crystal	symmetry	case	expt.	method	remark	ionization energy [eV]
Cl₂HgO₂Pb₂	C2/m, no. 12	(001) face	-	r²SCAN+rVV10	-	6.19
NdS₂Tl	R3̄m, no. 166	(0001) face	-	r²SCAN	4f levels left out	4.59
Bi₂Cl₂F₂O	C2/m, no. 12	(001) face	-	r²SCAN+rVV10	-	7.49
rock-salt SnSe	Fm-3m	(210) surface	SnSe (orthorhombic (GeS-type, Pnma)): ionisation energy = 4.92 eV ((100) face, XPS secondary cut-off)	PBE	-	4.28
BrNSi	Pca2₁, no. 29	(010) face	-	r²SCAN+D4	-	6.85
layered perovskite strontium orthotitanate	-	(001) face	-	r²SCAN	-	4.18
CaF₂ (calcium fluoride)	Fm3̄m, no. 225	(111) face	CaF2 (Fm-3m): ionisation energy = 11.96 eV (printed as work function, counted from valence band top)	r²SCAN	-	8.50